Calculated properties

According to HSE, LiZn2GaSe4 in I-42m has a computed direct band gap of 2.723 eV and a hole eff. mass (directional harmonic avg.) of 0.446 m₀.
At the GGA-PBEsol level, KNa3S2 in P-4m2 shows a computed direct band gap of 2.355 eV.
According to DD-RSH-CAM, Mg2Zn3CdS2Se4 in P1 (-3% biaxial strain parallel to (100)) has a computed direct band gap of 3.477 eV.
At the N12-SX level, AlBP2 in R3m (pressure: 4.5 GPa) shows a computed direct band gap of 2.647 eV.
At the DD-r2SCANH+SOC level, Fr2KInH2F4 in I4/mmm (at the lattice parameters of Fr2KBiH2F4) shows a computed direct band gap of 8.483 eV.
At the LDA+SOC level, PbCdTe2 in P3m1 (remark: doubtful: the gap is so narrow that the bands may be crossed or inverted) shows a computed direct band gap of 0.678 eV.
At the DFT-LDA level, zinc monoxide in P3m1 shows a computed direct band gap of 0.656 eV. As measured, ZnO (P63mc) has a band gap of 3.4 eV.
According to r2SCAN50, Ag2TlInI4 in P2/m (at the lattice parameters of Na2TlInI4) has a computed direct band gap of 4.796 eV.
According to r²SCAN, GeGa2O4 in Ama2 has a computed direct band gap of 3.947 eV.
According to DD-r2SCANH, In2Al2SbAs3 in P-4m2 has a computed direct band gap of 1.222 eV.
According to r2SCAN+D3(BJ), Al5P3As2 in Imm2 (pressure: 4 GPa) has a computed direct band gap of 1.746 eV.
At the rev-vdW-DF2 level, GaAl4P2As3 in I-4m2 (uniaxial strain ε = -0.75% along [110]) shows a computed direct band gap of 1.494 eV.